DFT results

DFT (r2SCAN) predicts that CsCl-type VRu (+2% biaxial strain in the (001) plane) has an average volume per atom of 13.6 Å³ per atom. In experiments on unstrained VRu (Pm-3m), the volume is 13.50 Å³/atom (diffraction).